{"compound": "Sn2SiGeSe8", "system": "sheet", "method": "HSE06@PBE", "ionization potential [eV]": 6.19}
{"compound": "Bi2SbScTe6", "system": "atomically thin sheet", "method": "WC", "remark": "doubtful", "ionization potential [eV]": 4.98}
{"compound": "Bi2O2Se(1 0 1) surface", "space_group": "I4/mmm", "system": "3.7 Å film", "method": "PBEsol", "ionization potential [eV]": 4.94, "lab value": "Bi2O2Se (I4/mmm): ionisation energy 5.1 eV (n-type, valence band level)"}
{"compound": "Al2AsP(1 0 0) surface", "space_group": "P-4m2", "system": "17.9 Å film", "method": "LDA", "ionization potential [eV]": 5.53}
{"compound": "S3Sb2", "space_group": "R-3m", "system": "atomically thin sheet, 3 layers", "method": "r2SCAN+D3(BJ)", "ionization potential [eV]": 5.59}
{"compound": "PbSe", "space_group": "Cmcm", "system": "atomically thin sheet, 2 layers", "method": "PBE0@PBE", "ionization potential [eV]": 5.15}
{"compound": "AlGaNP(11-20) surface", "space_group": "P3m1", "system": "8.7 Å film", "method": "HSEsol", "ionization potential [eV]": 5.43}
{"compound": "BN", "system": "atomically thin sheet", "method": "r2SCANh", "ionization potential [eV]": 6.48}
{"compound": "AlKO6Ti2(1 1 0) surface", "space_group": "Amm2", "system": "6.4 Å film", "method": "HSE06", "ionization potential [eV]": 4.59}
{"compound": "ScBiSb2Se3Te3", "system": "sheet", "method": "PBE", "remark": "doubtful", "ionization potential [eV]": 5.59}
{"compound": "B4 MgSe(11-20) surface", "system": "4.2 Å film", "method": "PW91", "ionization potential [eV]": 6.33}
{"compound": "S2Se4Sn3", "space_group": "Cm", "system": "atomically thin sheet, 2 layers", "method": "LDA", "remark": "doubtful", "ionization potential [eV]": 6.31}
{"compound": "In3SSe2", "space_group": "Cm", "system": "atomically thin sheet, 2 layers", "method": "LDA", "remark": "doubtful", "ionization potential [eV]": 5.67}
{"compound": "LiNbO3-type O3SnZn(11-20) surface", "system": "5.4 Å film", "method": "PBE", "ionization potential [eV]": 6.79}
{"compound": "Ga8SSe7", "system": "atomically thin sheet", "method": "HSE06@PBE", "remark": "doubtful", "ionization potential [eV]": 6.38}
{"compound": "Sr2H3I", "space_group": "P-3m1", "system": "(11-20) surface, 8.5 Å film", "method": "PBE", "ionization potential [eV]": 3.90}
{"compound": "HfO4Si(1 1 0) surface", "space_group": "I4_1/amd", "system": "4.7 Å film", "method": "HSE06@PBE", "ionization potential [eV]": 9.13}
{"compound": "BiLi2NbO6(11-20) surface", "space_group": "R-3", "system": "5.2 Å film", "method": "PBEsol", "ionization potential [eV]": 6.76}
{"compound": "AlGaAs2", "space_group": "Cm", "system": "(010) surface, 9.9 Å film", "method": "AM05", "ionization potential [eV]": 5.14}
{"compound": "H2O6V2Zr", "system": "atomically thin sheet", "method": "PBE", "ionization potential [eV]": 7.81}
{"compound": "SSeSn2(11-20) surface", "space_group": "R-3m", "system": "8.3 Å film", "method": "HSE06", "ionization potential [eV]": 4.84}
{"compound": "zinc-blende ZnSe", "space_group": "F-43m", "system": "(110) surface, 11.9 Å film", "method": "PBEsol", "ionization potential [eV]": 5.67, "lab value": "ionisation energy 6.82 eV ((110) face)"}
{"compound": "O4TiZr(1 0 0) surface", "space_group": "I-4m2", "system": "5.8 Å film", "method": "PBEsol", "ionization potential [eV]": 6.66}
{"compound": "AlAs3GaIn", "system": "thin (100)-oriented layer, about 8 Å thick ({100} on the underlying tetragonal axes)", "method": "PBEsol", "ionization potential [eV]": 5.02}
{"compound": "BiIr2NbS8", "space_group": "Pmn21", "system": "sheet, 1 layer", "method": "r2SCAN+D3(BJ)", "remark": "doubtful", "ionization potential [eV]": 6.05}
{"compound": "BaH2(0 1 0) surface", "space_group": "Pnma", "system": "6.2 Å film", "method": "optB88-vdW", "ionization potential [eV]": 3.83}
{"compound": "HfO2", "system": "thin (001)-oriented layer, about 8 Å thick, with W for the outermost Hf", "method": "RPBE", "ionization potential [eV]": 3.80}
{"compound": "zinc-blende AlP", "space_group": "F-43m", "system": "(110) surface, 3.9 Å film", "method": "PBE", "ionization potential [eV]": 6.06}
{"compound": "Si3Sn(11-20) surface", "space_group": "P3m1", "system": "8.1 Å film, hydrogen-capped", "method": "PBE", "ionization potential [eV]": 4.78}
{"compound": "AlGaMgO4", "space_group": "R3m", "system": "(11-20) surface, 4.8 Å film", "method": "HSEsol", "ionization potential [eV]": 7.69}
{"compound": "Ga2SeTe", "space_group": "P6_3mc", "system": "atomically thin sheet, 2 layers", "method": "revTPSS", "remark": "doubtful", "ionization potential [eV]": 4.88}
{"compound": "rhombohedral GeSe(11-20) surface", "system": "11.7 Å film", "method": "PBEsol", "ionization potential [eV]": 4.83, "lab value": "GeSe (orthorhombic (GeS-type, Pnma)): ionisation energy 5.47 eV (photoemission)"}